Computed values

We ran SevenNet-l3i5 (machine-learned potential) on orthorhombic Pb3ZrSn2O9 (lead zirconium tin oxide) [Pmm2] (remark: without LO-TO splitting) and found that its highest zone-center phonon is 669 cm⁻¹.
We ran DFT-PBE on trigonal In4V2O7 (indium vanadium oxide) [P-3m1] (remark: without LO-TO splitting) and found that its highest zone-center phonon is 851 cm⁻¹.
When Ga4AlN5 [Cm] is calculated with GFN1-xTB (tight binding) (remark: without LO-TO splitting), the highest zone-center phonon is 514 cm⁻¹.
We ran PBE+D3(BJ) on hexagonal WMoS4 (tungsten molybdenum sulfide) [P-6m2] (+2% strain along the [1-100] axis, no transverse cell relaxation) (remark: without LO-TO splitting) and found that its highest zone-center phonon is 462 cm⁻¹.
We ran DFT-PBEsol on cubic Ba2ZrTiO6 (barium zirconium titanium oxide) [Fm-3m] (remark: without LO-TO splitting) and found that its highest zone-center phonon is 778 cm⁻¹.
When trigonal Cd6S2Se3Te [P3m1] is calculated with PET-MAD-S 1.6 (machine-learned potential) (remark: without LO-TO splitting), the highest zone-center phonon is 283 cm⁻¹.
When rhombohedral Zn3CdS2Se2 [R3m] (biaxially strained by +1.2% in the (11-20) plane) is calculated with DFT (r2SCAN) (remark: without LO-TO splitting), the highest zone-center phonon is 326 cm⁻¹.
We ran PET-OMat-S (machine-learned potential) on orthorhombic Cu6GaBi intermetallic [Pmm2] (remark: without LO-TO splitting) and found that its highest zone-center phonon is 225 cm⁻¹.
We ran DFT-PBEsol on rhombohedral YF3 (yttrium fluoride) [R-3c] (remark: without LO-TO splitting) and found that its highest zone-center phonon is 589 cm⁻¹. Measurements on YF3 (Pnma) find a highest zone-centre phonon of 514 cm⁻¹ (295 K, polarized Raman).
When a sheet of WS2 (+2% uniaxial strain in its plane, at right angles to a shortest lattice vector, other dimensions held) is calculated with Stillinger-Weber (force field) (remark: without LO-TO splitting), the highest zone-center phonon is 486 cm⁻¹.
We ran DFT-PBEsol on tetragonal SnSiO4 [I-4] (biaxially strained by +1% in the (110) plane) (remark: without LO-TO splitting) and found that its highest zone-center phonon is 940 cm⁻¹.
When trigonal MgCd2S3 (magnesium cadmium sulfide) [P3m1] is calculated with DFT-PBE (remark: without LO-TO splitting), the highest zone-center phonon is 344 cm⁻¹.
When cubic PbSe (lead selenide) [Fm-3m] (in the PbS lattice) is calculated with MS2 (remark: without LO-TO splitting), the highest zone-center phonon is 95 cm⁻¹. When unstrained PbSe (NaCl type, Fm-3m) is measured, the zone-centre TO phonon is 44 cm⁻¹ (77 K).
When Sn3In2O6 [I4/mmm] is calculated with SevenNet-l3i5 (machine-learned potential) (remark: doubtful: it relaxed to a cell whose proportions differ from the given one's by over 8%; without LO-TO splitting), the highest zone-center phonon is 510 cm⁻¹.
When a sheet of CdBr2 is calculated with PET-OMat-S (machine-learned potential) (remark: without LO-TO splitting), the highest zone-center phonon is 167 cm⁻¹.
When rhombohedral B2NP [R3m] is calculated with GFN1-xTB (tight binding) (remark: without LO-TO splitting), the highest zone-center phonon is 953 cm⁻¹.
When hexagonal SiO2 [P6222] (biaxially strained by +1.5% in the (10-10) plane) is calculated with Vashishta (force field) (remark: without LO-TO splitting), the highest zone-center phonon is 576 cm⁻¹. Experiment gives unstrained SiO2 (P42/mnm) a highest zone-centre phonon of 966.2 cm⁻¹ (Raman).
We ran DFT-PBE on hexagonal WC [P-6m2] (remark: without LO-TO splitting) and found that its highest zone-center phonon is 610 cm⁻¹.
When SiSn [Pmma] (+1.5% biaxial strain in the (001) plane, other dimensions held) is calculated with DFT-PBE (remark: without LO-TO splitting), the highest zone-center phonon is 370 cm⁻¹.
When cubic SnS2 (tin sulfide) [Fd-3m] (biaxially strained by +1% in the (001) plane) is calculated with DFT-PBE (remark: without LO-TO splitting), the highest zone-center phonon is 302 cm⁻¹. Experimentally, unstrained SnS2 (P-3m1) has a highest zone-centre phonon of 339 cm⁻¹ (single crystal, room-temperature far-infrared reflectivity).
We ran GFN1-xTB (tight binding) on hexagonal SiGe [P63mc] (biaxially strained by -1.5% in the (11-20) plane) (remark: without LO-TO splitting) and found that its highest zone-center phonon is 452 cm⁻¹. As measured, Si0.5Ge0.5 (diamond-type random alloy, Fd-3m) has a highest zone-centre phonon of 490 cm⁻¹ (film, 300 K, Raman scattering).
When cubic HfSiO4 [F-43m] is calculated with DFT-PBE (remark: without LO-TO splitting), the highest zone-center phonon is 1055 cm⁻¹. In experiments on HfSiO4 (I41/amd), the highest zone-centre phonon is 1022 cm⁻¹ (powder, Raman spectroscopy).
When trigonal PdMn2 intermetallic [P-3m1] is calculated with PET-OMat-S (machine-learned potential) (remark: not the ground state; without LO-TO splitting), the highest zone-center phonon is 249 cm⁻¹.
We ran DFT-PBEsol on tetragonal RbN2 (rubidium nitride) [I4/mmm] (biaxially strained by +1.5% in the (100) plane) (remark: without LO-TO splitting) and found that its highest zone-center phonon is 1957 cm⁻¹.